{"compound": "orthorhombic As1 Cu1 Fe1 O5", "space_group": "#58", "method": "r2SCAN meta-GGA", "largest local moment [Bohr magnetons]": 3.61, "saturation magnetisation μ_0M_s [T]": 0.00, "energy of the lowest non-ferromagnetic order relative to the ferromagnetic state [meV per magnetic atom]": -20}
{"compound": "hexagonal chromium niobium nitride CrNbN2", "space_group": "#187", "system": "ISPIN = 1", "method": "DFT (PBE)", "mass density [g/cm3]": 7.45, "E_coh [eV atom⁻¹]": 6.07, "DOS at E_F [per eV per atom]": 0.76}
{"compound": "monoclinic lanthanum copper indium oxide La2CuInO6", "space_group": "#14", "method": "r2SCAN meta-GGA", "net magnetic moment μ [μ_B/atom]": 0.0}
{"compound": "rhombohedral C1 O2 Se2 Y4", "space_group": "#166", "method": "HSE06 with spin-orbit coupling", "offset of the lowest direct bandgap above the fundamental bandgap (HSE06 hybrid functional with spin–orbit interaction) [eV]": 0.40, "HSE06 band gap reduction due to spin-orbit coupling [eV]": 0.07}
{"compound": "orthorhombic zirconium nickel carbide Zr3NiC4", "space_group": "#71", "method": "r2SCAN meta-GGA", "mass density [g/cm3]": 6.82, "energy relative to competing phases [meV per atom]": 239, "E_coh [eV atom⁻¹]": 7.04, "DOS at E_F [per eV per atom]": 0.33}
{"compound": "tetragonal Al2 Cd1 Ge1 N4", "space_group": "#121", "method": "r2SCAN meta-GGA", "mass density [g/cm3]": 5.25, "energy relative to competing phases [meV per atom]": 58, "E_coh [eV atom⁻¹]": 4.72}
{"compound": "tetragonal Mn3Ni2Al intermetallic", "space_group": "#123", "method": "r2SCAN meta-GGA", "average volume per atom [Å3/atom]": 13}
{"compound": "orthorhombic perovskite strontium zirconate", "space_group": "#62", "method": "r2SCAN meta-GGA", "mass density [g/cm3]": 5.43, "energy relative to competing phases [meV per atom]": -38, "E_coh [eV atom⁻¹]": 6.79, "experimental value": "density 5.48 g/cm³"}
{"compound": "trigonal lead indium iodide PbIn6I10", "space_group": "#163", "method": "r2SCAN+rVV10", "mass density [g/cm3]": 5.66, "energy relative to competing phases [meV per atom]": 86, "E_coh [eV atom⁻¹]": 2.47}
{"compound": "rhombohedral nickel technetium oxide NiTcO3", "space_group": "#161", "method": "r2SCAN+U", "largest local moment [Bohr magnetons]": 1.65, "saturation magnetisation μ_0M_s [T]": 0.00, "energy of the lowest non-ferromagnetic order relative to the ferromagnetic state [meV per magnetic atom]": -116.2}
{"compound": "β-Fe2O(PO4)", "method": "r2SCAN meta-GGA", "energy relative to competing phases [meV per atom]": -34}
{"compound": "cubic vanadium pentoxide", "space_group": "#199", "system": "ISPIN = 1", "method": "r2SCAN meta-GGA", "mass density [g/cm3]": 2.20, "E_coh [eV atom⁻¹]": 5.77, "experimental value": "V2O5 (Pmmn): cohesive energy 5.6292 eV per atom (0 K); V2O5 (orthorhombic, Pmmn): density 3.35 g/cm³ (theoretical density)"}
{"compound": "rhombohedral Cl1 Lu3 O4", "space_group": "#166", "method": "r2SCAN meta-GGA", "mass density [g/cm3]": 8.64, "energy relative to competing phases [meV per atom]": 58, "E_coh [eV atom⁻¹]": 6.78}
{"compound": "Li3VO4", "space_group": "P2/c", "method": "DFT (PBE)", "ΔH_f [eV atom⁻¹]": -2.3}
{"compound": "monoclinic iron chromium oxide Fe4Cr2O9", "space_group": "#8", "method": "r2SCAN+U", "net magnetic moment μ [μ_B/atom]": 0.0}
{"compound": "Mg2TaVO6", "space_group": "R3", "method": "DFT (PBE)", "ΔH_f [eV atom⁻¹]": -2.6}
{"compound": "monoclinic potassium hexafluorostannate", "space_group": "#14", "method": "r2SCAN meta-GGA", "net magnetic moment μ [μ_B/atom]": 0.0}
{"compound": "CsSbF6", "space_group": "R-3", "method": "PBE0", "average volume per atom [Å3/atom]": 20, "experimental value": "volume 18.62 Å³/atom (diffraction)"}
{"compound": "tetragonal mercury aluminum oxide HgAl2O4", "space_group": "#82", "method": "DFT (PBE)", "average volume per atom [Å3/atom]": 14}
{"compound": "Ca3Cu2Zn2P4", "space_group": "P-3m1", "method": "r2SCAN+rVV10", "average volume per atom [Å3/atom]": 18, "experimental value": "volume 18.71 Å³/atom (diffraction)"}
{"compound": "KHF2", "space_group": "Cmc21", "method": "r2SCAN meta-GGA", "electronic part of the relative permittivity at the r²SCAN level": 1.86}
{"compound": "rhombohedral cadmium manganese sulfide Cd4MnS5", "space_group": "#160", "method": "r2SCAN meta-GGA", "largest local moment [Bohr magnetons]": 4.22, "saturation magnetisation μ_0M_s [T]": 0.00, "energy of the lowest non-ferromagnetic order relative to the ferromagnetic state [meV per magnetic atom]": -66}
{"compound": "2H-lead iodide", "method": "HSE06 with spin-orbit coupling", "offset of the lowest direct bandgap above the fundamental bandgap (HSE06 hybrid functional with spin–orbit interaction) [eV]": 0.00, "HSE06 band gap reduction due to spin-orbit coupling [eV]": 0.89}
{"compound": "FeOF", "space_group": "Pmn21", "method": "HSE06 hybrid DFT", "net magnetic moment μ [μ_B/atom]": 0.0}
{"compound": "rhombohedral manganese cobalt gallium phosphide Mn2Co4GaP", "space_group": "#166", "method": "r2SCAN meta-GGA", "net magnetic moment μ [μ_B/atom]": 1.3}
{"compound": "Ta3O7F", "space_group": "Cmmm", "method": "r2SCAN meta-GGA", "mass density [g/cm3]": 8.44, "energy relative to competing phases [meV per atom]": -11, "E_coh [eV atom⁻¹]": 7.22}
{"compound": "monoclinic B1 C4 Ir1 N4", "space_group": "#12", "method": "a learned potential, which relaxed it where DFT didn't", "volume of the structure optimised with an ML potential alone [Å3/atom]": 13.58, "formation energy E_f from a purely MLIP-based relaxation [eV atom⁻¹]": 0.133, "E_hull (ML potential only, no DFT relaxation) [meV per atom]": 412}
{"compound": "trigonal lutetium aluminum fluoride LuAlF6", "space_group": "#149", "method": "r2SCAN meta-GGA", "average volume per atom [Å3/atom]": 13}
{"compound": "orthorhombic bismuth oxyfluoride", "space_group": "#62", "method": "r2SCAN+rVV10", "mass density [g/cm3]": 9.49, "energy relative to competing phases [meV per atom]": 14, "E_coh [eV atom⁻¹]": 4.09, "experimental value": "BiOF (zavaritskite, P4/nmm): density 9.21 g/cm³ (calculated from X-ray cell)"}
{"compound": "MnS", "space_group": "P63/mmc", "method": "r2SCAN meta-GGA", "largest local moment [Bohr magnetons]": 4.26, "saturation magnetisation μ_0M_s [T]": 0.00, "energy of the lowest non-ferromagnetic order relative to the ferromagnetic state [meV per magnetic atom]": -147, "experimental value": "MnS (α, Fm-3m): ordered moment 5 μB (for Mn, low temperature, neutron diffraction)"}
{"compound": "tetragonal lithium iron fluoride LiFeF4", "space_group": "#109", "system": "transition: Néel", "method": "r2SCAN+U fit to orders, Monte Carlo", "Néel point from a spin-model fit to magnetic orders [K]": 101}
{"compound": "monoclinic Br3 Lu2 O3 Sb1", "space_group": "#12", "method": "r2SCAN+D4", "mass density [g/cm3]": 7.02, "energy relative to competing phases [meV per atom]": 36}